DFT (PBE) run on In4AlPAs4 [R3m], (11-20) surface, 8.6 Å film finished: computed E_gap = 1.03 eV
DFT (PBEsol) run on InAgSSe(11-20) [R3m], film 5.8 angstroms in thickness finished: mean nearest-neighbor separation = 2.607 Å, distance between the top and bottom atomic planes of the slab = 3.719 Å, smallest interatomic separation = 2.558 Å
PBEsol+D3 run on ordered InP0.5As0.5(11-20) [R3m], film 10.6 angstroms in thickness (remark: doubtful: it includes the strain energy of another functional's geometry) finished: surface formation energy = 0.76 J m⁻²
DFT (PBEsol) run on ordered Ge0.5Si0.5O2 [I4_1md] finished: computed E_gap = 3.02 eV
SCAN run on GaPSe4 [I-4], (100) surface, 12.0 Å film finished: ionisation energy = 6.13 eV
DFT (PBE) run on BaTiO3 [Amm2], neutral O vacancy (next to 1 Ti), 30-atom cell, from the pure elements finished: formation energy = 5.31 eV
vdW-DF-cx run on Al2NiRu(1 1 0) [P4/mmm], film 4.2 angstroms in thickness (remark: doubtful: it includes the strain energy of another functional's geometry) finished: surface formation energy = 2.56 J m⁻²
DFT (PBEsol) run on VSb2(1 0 1) [I4/mcm], film 6.3 angstroms in thickness finished: vacuum work function = 4.38 eV
DFT (r2SCAN) run on ordered Ta0.5Nb0.5Ru [P4/mmm] finished: cell parameter a = 3.048 Å, cell length c = 6.839 Å, ρ = 12.44 g/cm^3, mean nearest-neighbor separation = 2.712 Å, smallest interatomic separation = 2.670 Å
DFT (LDA) run on ordered W0.5Mo0.5Si2(1 0 0) [C2/m], film 3.9 angstroms in thickness finished: near-Fermi-level density of states (DOS, window half-width ≈ 0.2 eV) = 1.147 states/eV per atom
DFT (PBEsol) run on Zn2SrSb2 [P-3m1] finished: volume per atom = 26.4 Å3/atom; vs observed: volume 27.06 Å³/atom (diffraction)
DFT (PBE) run on Al4Ga4N4As3P [R3m] finished: volume per atom = 16.8 Å3/atom